Simulation summary

diamond cubic elemental silicon in Fd-3m, (110) surface, H-terminated 5.8 Å slab
functional: HSE06
calculated band-gap energy: 2.2 eV
measured: bulk Si (diamond cubic, Fd-3m): band gap 1.1 eV

HfSiO4 in I41/amd, (110) surface, 7.0 Å film
functional: HSE06@PBE
calculated band-gap energy: 6.0 eV
measured: bulk HfSiO4 (amorphous): band gap 6.0 eV

monoclinic HfSn<sub>2</sub>SSe<sub>5</sub> in Cm, freestanding sheet, 1-layer slab
functional: rev-vdW-DF2
calculated band-gap energy: 0.3 eV

γ′-Ni3Al in Pm-3m, (111) surface, 6.1 Å film
functional: r²SCAN
calculated band-gap energy: 0.0 eV
measured: bulk Ni3Al (Cu3Au type, Pm-3m): band gap 0 eV (a metal, no gap)

vacancy-ordered double perovskite cesium hexachlorostannate(IV) in Fm-3m
functional: PBE0@PBE
calculated band-gap energy: 4.7 eV
measured: band gap 3.9 eV (vacancy-ordered double perovskite)

orthorhombic rubidium selenide (Rb<sub>2</sub>Se<sub>3</sub>) in Cmc2<sub>1</sub>, (110) surface, film thickness 18.7 Å
functional: HSE06@PBE
calculated band-gap energy: 1.6 eV

TiCrBr6, sheet
functional: PBE
calculated band-gap energy: 0.2 eV

rhombohedral Al<sub>5</sub>PAs<sub>4</sub> in R3m, (11-20) surface, film thickness 8.0 Å
functional: HSE03
calculated band-gap energy: 1.7 eV

LaScO3 in R-3c
functional: PBE0
calculated band-gap energy: 6.6 eV
measured: LaScO3 (Pnma): band gap 6.0 eV (onset of optical conductivity)

MgZnSe2 in P3m1, (11-20) surface, 6.1 Å film
functional: HSE06@PBE
calculated band-gap energy: 3.5 eV

AlB2, (10-11) film, about 12 Å thick, with Mn for the outermost Al
functional: PBEsol
calculated band-gap energy: 0.0 eV

tetragonal zirconium vanadium silicide (ZrVSi) in P4/nmm, (100) surface, film thickness 7.4 Å
functional: PBE
calculated band-gap energy: 0.0 eV